DFT results

Task: estimate the r²SCAN+U+rVV10 result for Na2Ni(C5O5)2·6H2O in P-1.
Answer: spontaneous magnetization 0.058 T

Q: What does DFT-r2SCAN give for intermetallic CoIn in P6/mmm?
A: The spontaneous magnetization is 0.52 T and the spin polarization ratio at the Fermi level is -54 %.

Q: What does r²SCAN+rVV10 give for Y4CP in C2/c?
A: The spontaneous magnetization is 0.052 T and the spin polarization ratio at the Fermi level is 23 %.

Task: estimate the r²SCAN+U result for LiSrVF6 in P-31c.
Answer: spontaneous magnetization 0.19 T

Q: What does DFT-r2SCAN give for the chromium manganese boride Cr3Mn3B8 in Pmm2?
A: The spontaneous magnetization is 0.86 T and the spin polarization ratio at the Fermi level is 11 %.

Task: estimate the r²SCAN+U result for the cobalt palladium oxide CoPdO4 in P2_1/c.
Answer: spontaneous magnetization 0.21 T and spin polarization ratio at the Fermi level -100 %

Q: What does DFT-r2SCAN give for the chromium plutonium selenide Cr4PuSe8 in R-3m?
A: The spontaneous magnetization is 0.62 T and the spin polarization ratio at the Fermi level is 100 %.

Q: What does r²SCAN+rVV10 give for the rubidium protactinium neptunium sulfide Rb3PaNp3S8 in R-3m?
A: The spontaneous magnetization is 0.33 T.

Task: estimate the DFT-r2SCAN result for the lithium americium oxide LiAmO2 in Pnma.
Answer: spontaneous magnetization 1.29 T and spin polarization ratio at the Fermi level 100 %

Q: What does r²SCAN+rVV10 give for KNiUSe3 in Cmcm?
A: The spontaneous magnetization is 0.077 T and the spin polarization ratio at the Fermi level is 100 %.

Q: What does r²SCAN+U give for the lithium strontium chromium fluoride LiSrCrF6 in P312?
A: The spontaneous magnetization is 0.29 T.

Q: What does DFT-r2SCAN give for intermetallic HfVFe in Imma?
A: The spontaneous magnetization is 0.12 T and the spin polarization ratio at the Fermi level is 17 %.

Q: What does DFT-r2SCAN give for intermetallic TiRhIrIn in F-43m?
A: The spontaneous magnetization is 0.15 T and the spin polarization ratio at the Fermi level is 21 %.

Task: estimate the DFT-r2SCAN result for intermetallic EuPd2Al3 in P6/mmm.
Answer: spontaneous magnetization 0.76 T and spin polarization ratio at the Fermi level 47 %

Task: estimate the r²SCAN+rVV10 result for the potassium gadolinium chloride K2GdCl5 in Pnma.
Answer: spontaneous magnetization 0.39 T

Task: estimate the r²SCAN+U result for Ac2NiMnO6 in C2/m.
Answer: spontaneous magnetization 0.48 T

Task: estimate the r²SCAN+rVV10 result for Tl2NpO2Cl4 in C2/m.
Answer: spontaneous magnetization 0.053 T

Task: estimate the r²SCAN+U+rVV10 result for the potassium indium titanium chloride KIn2TiCl6 in P-1.
Answer: spontaneous magnetization 0.041 T

Q: What does r²SCAN+U give for CoCr2GeO6 in R3?
A: The spontaneous magnetization is 0.36 T.

Task: estimate the DFT-r2SCAN result for intermetallic Sr2Ca8Mg in C2/m.
Answer: spontaneous magnetization 0.029 T and spin polarization ratio at the Fermi level -4 %

Task: estimate the DFT-r2SCAN result for intermetallic Ca2NiIr3 in R-3m.
Answer: spontaneous magnetization 0.067 T and spin polarization ratio at the Fermi level 3 %

Task: estimate the r²SCAN+rVV10 result for C32H28Co3N6O10 in P-1.
Answer: spontaneous magnetization 0.045 T

Task: estimate the r²SCAN+rVV10 result for the protactinium hafnium selenide PaHf2Se6 in C2/m.
Answer: spontaneous magnetization 0.043 T and spin polarization ratio at the Fermi level 54 %

Q: What does r²SCAN+U+rVV10 give for CrH2Cl6 in C2/c?
A: The spontaneous magnetization is 0.12 T.

Q: What does DFT-r2SCAN give for intermetallic GdRh2In in P4/mmm?
A: The spontaneous magnetization is 1.13 T and the spin polarization ratio at the Fermi level is 7 %.

Task: estimate the r²SCAN+U result for Cu2Fe3Sb(PO4)6 in P1.
Answer: spontaneous magnetization 0.13 T

Q: What does DFT-r2SCAN give for intermetallic SrYMg2 in P4/mmm?
A: The spontaneous magnetization is 0.026 T and the spin polarization ratio at the Fermi level is -12 %.

Task: estimate the DFT-r2SCAN result for Mn5SiC in Cmcm.
Answer: spontaneous magnetization 0.80 T and spin polarization ratio at the Fermi level 24 %
When Mn5SiC (Cmc21) is measured, the net moment is 0.3 μB/atom (at 3 K, by magnetisation measurements, on a powder).

Q: What does r²SCAN+U give for MnPtAsO6 in C2/c?
A: The spontaneous magnetization is 0.50 T and the spin polarization ratio at the Fermi level is 95 %.

Q: What does r²SCAN+rVV10 give for (O2)Pd2(HF)2(HF2)F8 in P-1?
A: The spontaneous magnetization is 0.054 T.

Q: What does DFT-r2SCAN give for intermetallic Ca5Zn2 in C2/c?
A: The spontaneous magnetization is 0.005 T and the spin polarization ratio at the Fermi level is -5 %.

Task: estimate the r²SCAN+rVV10 result for CsCuICl6 in P1.
Answer: spontaneous magnetization 0.043 T